First-principles data

formula	symmetry	method	volume [Å³ per atom]	observed
Ti₅C₄As	P6₃/mmc, #194	r2SCAN	11.3	-
KBa₇Fe₃GeS₁₆	Pm, #6	r2SCAN+rVV10	25.8	-
Tl₂WO₆	P321, #150	r2SCAN	13.3	-
Sc₂ZrC₂Bi₂	R3m, #160	r2SCAN+D4	20.1	-
ordered Sb₂Te₀.₅Se₂.₅	P2₁/c, #14	r2SCAN+rVV10	28.9	-
Ti₂Al₂N	P3̄m1, #164	r2SCAN	13.7	-
TlY₇N₇	P4/mmm, #123	r2SCAN	16.0	-
Cd21PtSe22	P-1	HSE06	23.5	-
monoclinic Cu₂SiS₃	Cc, #9	r2SCAN	17.4	-
Ti₂Co₂SnTe	P4̄m2, #115	r2SCAN+rVV10	16.6	-
LiY₂CuSe₄	P2₁/c, #14	r2SCAN	24.1	-
Hf₃TaSi₆As₂	P1̄, #2	OFR2	16.4	-
AgCuSe	Cmcm, #63	r2SCAN	20.0	AgCuSe (Pmmn): volume 17.57 Å³/atom (diffraction)
Al₁₈AsN₁₇	Fmm2, #42	r2SCAN	10.9	-
Co₂O(PO₄)	I4₁/amd, #141	r2SCAN	10.7	-
Ti₃Os₄Si	Im3̄m, #229	r2SCAN	14.1	-
TiAgAu	Pnma, #62	r2SCAN	16.9	-
Ta₃B₂C₂	P6₃/mmc, #194	r2SCAN	10.2	-
Hf₃Cu₄Sn₄	I4̄2m, #121	r2SCAN	20.8	-
W₇Rh₂Al	P4/mmm, #123	r2SCAN	15.3	-
Ni₈AlGe₇Te₈O₄₈	P312, #149	r2SCAN+U	10.5	-
TaAlB₄	P6/mmm, #191	r2SCAN	8.8	-
RuSeS	P2₁3, #198	r2SCAN	16.3	-
CsY3F10	Fm-3m	r2SCAN	14.2	-
Hf3CoSi3	C2/m	r2SCAN	15.9	-
Sr2MnGe3(PO4)6	P-1	r2SCANh	11.8	-
Cs₂Cu₃Se₄	Ibam, #72	r2SCAN	26.8	-
GdSb₁₇As₆S₃₆	Pm, #6	r2SCAN+rVV10	23.9	-
Gd₂Si₂O₇	C2/m, #12	r2SCAN	13.5	Gd2Si2O7 (P-1): volume 12.29 Å³/atom (diffraction)
LiCuAl2	F-43m	PBEsol	14.0	-
Ca3Lu3Ir3PtGe2Si4	Cm	r2SCAN	19.1	-
CuZr₂N₂S₂	P2/m, #10	PBEsol	15.1	-